GdPt (Pnma, no. 62)
functional: optB88-vdW
ΔHf: -1.31 eV atom⁻¹
measured: formation enthalpy = -218.6 kJ/mol (powder, direct synthesis calorimetry)

CsInCl3 (I4/m)
functional: LAK
volume per atom: 32.9 Å3/atom